Calculated properties

rock-salt scandium monosulfide (Fm-3m)
functional: GGA-PBE
density of states within about 0.2 eV of the Fermi level: 0.544 states/eV per atom
mean Fermi velocity: 7.106 10⁵ m/s
shear modulus (Hill average): 52.85 GPa
Young's modulus (Hill average): 134.9 GPa
elastic constant C11: 237.9 GPa
elastic constant C12: 31.49 GPa

SnWS3Se (P3m1), -2% biaxial strain in the (0001) plane
functional: r2SCAN+rVV10
density of states within about 0.2 eV of the Fermi level: 0.282 states/eV per atom

MoNbTiSi6 (P2), +1.5% biaxial strain in the (001) plane
functional: r²SCAN
density of states within about 0.2 eV of the Fermi level: 0.303 states/eV per atom
energy relative to the unstrained cell: 8.549 meV/atom
mean in-plane stress, positive in tension: 6.561 GPa

elemental silver (Ag) (Im-3m)
functional: PW91
density of states within about 0.2 eV of the Fermi level: 0.288 states/eV per atom
mean Fermi velocity: 13.72 10⁵ m/s

ordered Ta0.6Nb0.4C (C2/m)
functional: WC
density of states within about 0.2 eV of the Fermi level: 0.331 states/eV per atom

NbHfSrBaO6 (F-43m)
functional: GGA-PBE
density of states within about 0.2 eV of the Fermi level: 0.221 states/eV per atom

ordered Sr0.5Ca0.5RuO3 (I-42m)
functional: GGA-PBE
density of states within about 0.2 eV of the Fermi level: 0.461 states/eV per atom
spin polarisation near the Fermi level: -45.58 %
largest spin moment on one atom: 1.333 μB

Hf2Ba2P3Cl3 (P-6m2), -3% biaxial strain in the (0001) plane
functional: GGA-PBEsol
density of states within about 0.2 eV of the Fermi level: 0.262 states/eV per atom
energy relative to the unstrained cell: 12.46 meV/atom
mean in-plane stress, positive in tension: -2.741 GPa

InGa4Bi5 (R3m)
functional: LDA
density of states within about 0.2 eV of the Fermi level: 0.135 states/eV per atom

Al5Cu4Ag (C2/m), +2.4% uniaxial strain along [010]
functional: PBE+D3(BJ)
density of states within about 0.2 eV of the Fermi level: 0.216 states/eV per atom
energy relative to the unstrained cell: 4.075 meV/atom
uniaxial stress, positive in tension: 3.913 GPa

CoRu (C2/m)
functional: GGA-PBEsol
density of states within about 0.2 eV of the Fermi level: 1.299 states/eV per atom
mean Fermi velocity: 3.071 10⁵ m/s
spin polarisation near the Fermi level: 8.10 %
largest spin moment on one atom: 0.962 μB

Ni4SiGe3 (Pm), +2.4% biaxial strain in the (010) plane
functional: optB88-vdW
density of states within about 0.2 eV of the Fermi level: 0.352 states/eV per atom

ferrous selenide (FeSe), atomically thin sheet
functional: GGA-PBEsol
remark: doubtful
density of states within about 0.2 eV of the Fermi level: 0.699 states/eV per atom

ordered Hf0.5Zr0.5N (P4/mmm), +3% biaxial strain in the (100) plane
functional: GGA-PBEsol
density of states within about 0.2 eV of the Fermi level: 0.308 states/eV per atom
mean Fermi velocity: 10.02 10⁵ m/s
energy relative to the unstrained cell: 33.03 meV/atom
mean in-plane stress, positive in tension: 14.83 GPa

RuFeCr2N (P4/mmm)
functional: r²SCAN
density of states within about 0.2 eV of the Fermi level: 1.128 states/eV per atom

Ni6PdFe (P4/mmm), +4.5% biaxial strain in the (001) plane
functional: GGA-PBEsol
density of states within about 0.2 eV of the Fermi level: 1.218 states/eV per atom
spin polarisation near the Fermi level: -68.29 %
largest spin moment on one atom: 2.804 μB
energy relative to the unstrained cell: 29.15 meV/atom
mean in-plane stress, positive in tension: 8.344 GPa

AuCs2PI6 (P4/mmm)
functional: LDA
remark: doubtful
density of states within about 0.2 eV of the Fermi level: 0.316 states/eV per atom

WNbS2Te2 (P-6m2), -3.6% biaxial strain in the (0001) plane
functional: r²SCAN
density of states within about 0.2 eV of the Fermi level: 0.553 states/eV per atom

Os2ThSi2 (I4/mmm), -1.5% uniaxial strain along [001]
functional: r²SCAN
density of states within about 0.2 eV of the Fermi level: 0.454 states/eV per atom
energy relative to the unstrained cell: 2.793 meV/atom
uniaxial stress, positive in tension: -3.679 GPa

ordered NaIn0.5Al0.5 (F-43m), on the lattice of Na2InGa
functional: GGA-PBEsol
density of states within about 0.2 eV of the Fermi level: 0.195 states/eV per atom
mean Fermi velocity: 6.345 10⁵ m/s
shear modulus (Hill average): 18.10 GPa
Young's modulus (Hill average): 45.54 GPa
elastic constant C11: 47.12 GPa
elastic constant C12: 23.49 GPa

CuAl (P-6m2), +2% uniaxial strain along [1-100]
functional: LDA
density of states within about 0.2 eV of the Fermi level: 0.231 states/eV per atom
mean Fermi velocity: 8.298 10⁵ m/s
energy relative to the unstrained cell: 2.038 meV/atom
uniaxial stress, positive in tension: 2.686 GPa

C15 Al2Sc (Fd-3m), at 3 GPa
functional: GGA-PBEsol
density of states within about 0.2 eV of the Fermi level: 0.598 states/eV per atom
melting point: 1794 K
measured: Al2Sc (Fd-3m) at ambient pressure: melting point 1693 K

CoPtSi (F-43m)
functional: revPBE
density of states within about 0.2 eV of the Fermi level: 0.491 states/eV per atom
mean Fermi velocity: 5.878 10⁵ m/s

Sn2CGe (Pmm2), at 4.5 GPa
functional: GGA-PBEsol
density of states within about 0.2 eV of the Fermi level: 0.271 states/eV per atom
mean Fermi velocity: 8.107 10⁵ m/s